Calculations on GaAl3O6 in R-3 with PBE yield a bulk elastic modulus of 181 GPa.

With PET-OMat-S (machine-learned potential), we obtain for LiCs2SbCl6 in P4/mmm a bulk elastic modulus of 15 GPa.

Calculations on Ge2ZrTiO6 in R3m with MACE-MPA-0 (machine-learned potential) yield a bulk elastic modulus of 92 GPa.

With PET-OMat-S (machine-learned potential), we obtain for AlGaInSb3 in P3m1 a bulk elastic modulus of 42 GPa.

With MACE-MPA-0 (machine-learned potential), we obtain for SnCdSTe in R3m a bulk elastic modulus of 33 GPa.

Calculations on NbAlPb2O6 in Amm2 with MACE-MPA-0 (machine-learned potential) yield a bulk elastic modulus of 110 GPa.

With r2SCAN, we obtain for PbTaS2 in P63/mmc a bulk elastic modulus of 78 GPa.

Calculations on ZnHgCdS3 in P3m1 with PET-MAD-S 1.6 (machine-learned potential) yield a bulk elastic modulus of 62 GPa.

With PET-MAD-S 1.6 (machine-learned potential), we obtain for rubidium lead iodide (RbPbI3) in Cmcm a bulk elastic modulus of 16 GPa.

Calculations on B1 yttrium monosulfide with PW91 yield a bulk elastic modulus of 95 GPa. When it is measured, the bulk modulus is 96.9 GPa (single crystal, sound velocity at 30 MHz).

With r2SCAN, we obtain for PbWO4 in I41/amd a bulk elastic modulus of 71 GPa. Measurements on PbWO4 (I41/a) find a bulk modulus of 67 GPa.

Calculations on wurtzite BeSe in P63mc with r2SCAN yield a bulk elastic modulus of 80 GPa. In the lab, BeSe (zincblende, F-43m) shows a bulk modulus of 92 GPa.

With PET-OMAD-S (machine-learned potential), we obtain for AgMo in Cmmm a bulk elastic modulus of 194 GPa.

With SevenNet-0 (machine-learned potential), we obtain for CuAlO2 in R3m a bulk elastic modulus of 125 GPa. Measurements on CuAlO2 (R-3m) find a bulk modulus of 200 GPa (high-pressure X-ray diffraction).

With MACE-MPA-0 (machine-learned potential), we obtain for TiMg2GeO6 in R3 a bulk elastic modulus of 157 GPa.

With PET-OMat-S (machine-learned potential), we obtain for ordered MgS0.6Se0.4 in R3m a bulk elastic modulus of 50 GPa.